* TiOF2 in P4/mmm, No. 123, at 3 GPa: HSE06 hybrid DFT calculated electronic band gap 3.95 eV; vs observed: TiOF2 (cubic, Pm-3m) at ambient pressure: band gap = 2.97 eV (powder, UV-Vis diffuse reflectance)
* MgCu2-type LaAl2: DFT (PBEsol) ΔEf -0.51 eV atom⁻¹; vs observed: formation enthalpy = -0.52 eV/atom (298 K)
* In2PAs in P-4m2, at 2 GPa: GFN1-xTB (tight binding) softest optical mode frequency at q = 0 (negative if unstable) 13.01 cm⁻¹
* Nb2MoReSeS7, 2D slab: DFT (PBE) (remark: doubtful) E_vac − EF 5.37 eV
* cubic LaAlO3: DFT (PBEsol) calculated minimum direct energy gap 3.517 eV; vs observed: LaAlO3 (R-3c): band gap = 5.6 eV (single crystal, optical measurement)
* WMoO6 in C2/m: SCAN cell volume per atom 12.9 Å^3/atom
* Eu2SnTiO6 in P4/mmm, No. 123: DFT (PBEsol) net magnetization 1.37 Bohr magnetons per atom
* L21 MgNi2Sn: DFT (PBEsol) lattice constant a 6.092 Å, mass density 7.648 g cm⁻³, mean nearest-neighbour distance 2.638 Å; vs observed: a = 6.1 Å (L2_1)
* TaTe4 in P4/mcc: DFT-LDA (remark: without LO-TO splitting) highest optical phonon frequency at Γ 186 cm⁻¹
* NbMoSe3Te in P3m1: PBE+D3(BJ) mean density of states in a window of roughly ±0.2 eV centred on EF 0.474 states/eV per atom
* Hf3Ti3N4O6 in Cm, No. 8, biaxial ε∥ = +2.4%, (001) plane: SevenNet-l3i5+D3(BJ) (machine-learned potential) strain energy Es 16.00 meV atom⁻¹, average of the two in-plane principal stresses (tension taken as positive) 8.159 GPa
* GdYO2 in R3m, No. 160, biaxial ε∥ = +1%, (0001) plane: MACE-MPA-0 (machine-learned potential) cell volume per atom 19.5 Å^3/atom